Calculated properties

When Ag2In3Bi [Fmm2, #42] is calculated with r2SCAN, the lowest optical phonon frequency at Γ (imaginary shown as negative) is 40.51 1/cm. We ran revTPSS on In5C3N [P63mc, #186] (remark: doubtful: it includes the strain energy of another functional's geometry) and found that its formation energy from the elements is 0.77 eV atom⁻¹. When CdHg3S2Te2 [R3m] is calculated with Stillinger-Weber (force field), the elastic constant C44 is 17.66 GPa, the Poisson's ratio from the Hill-averaged bulk and shear moduli is 0.341, the isotropic aggregate V_P is 3.204 km s⁻¹, the transverse acoustic velocity v_T in polycrystalline form is 1.574 km s⁻¹ and the Θ_D (elastic) is 171.1 K. We ran PET-OMAD-S (machine-learned potential) on Hf5P4 [I4/m, #87] and found that its volume per atom is 20.4 Å³/atom. We ran PBEsol on InGeBi [Cm, #8] (constrained to the InGeSb lattice) and found that its K_0 is 73 GPa. We ran r²SCAN+rVV10 on Ge2SSe [Pmn21, #31] (biaxially strained by +1.6% in the (010) plane, cell otherwise fixed) and found that its mean nearest-neighbor separation is 2.487 Å, its minimum first-shell coordination distance d_min of S is 2.420 Å and its first-shell S bond distance (max.) is 2.468 Å. When C2H8N4O3 [P21/c, #14] (pressurized to 0.5 GPa) is calculated with vdW-DF-C09, the electron effective mass is 3.48 m0. We ran r2SCAN on Cd6ZnS3Te4 [R3m, #160] and found that its formation energy from the elements is -0.62 eV atom⁻¹. We ran PBEsol on Co [P4132] (-3.6% biaxial strain in the (001) plane) and found that its volume per atom is 10.3 Å³/atom. Experiment gives unstrained Co (Fm-3m) a volume of 11.17 Å³/atom (diffraction). We ran MACE-MPA-0 (machine-learned potential) on magnesium aluminate spinel (ε = +1.5% along [111], all other strain components zero) and found that its energy difference ΔE with respect to the unstrained lattice is 2.488 meV atom⁻¹ and its uniaxial stress (tension positive) is 5.416 GPa. When Na2BaSrB2O6 [Cm, #8] (biaxially strained by +2% in the (100) plane, cell otherwise fixed) is calculated with PET-OMAD-S (machine-learned potential), the energy difference ΔE with respect to the unstrained lattice is 4.875 meV atom⁻¹ and the avg. in-plane stress (+ = tension) is 2.941 GPa. We ran HSE06 on β-tungsten trioxide [Pbcn, #60] (biaxially strained by -3% in the (001) plane) (remark: doubtful: the result may have an error that comes from the set-up or the analysis) and found that its electron effective mass is 0.39 m0. Experiment gives unstrained WO3 (P21/c) an electron mass of 0.9 m_e (298 K, approximate value).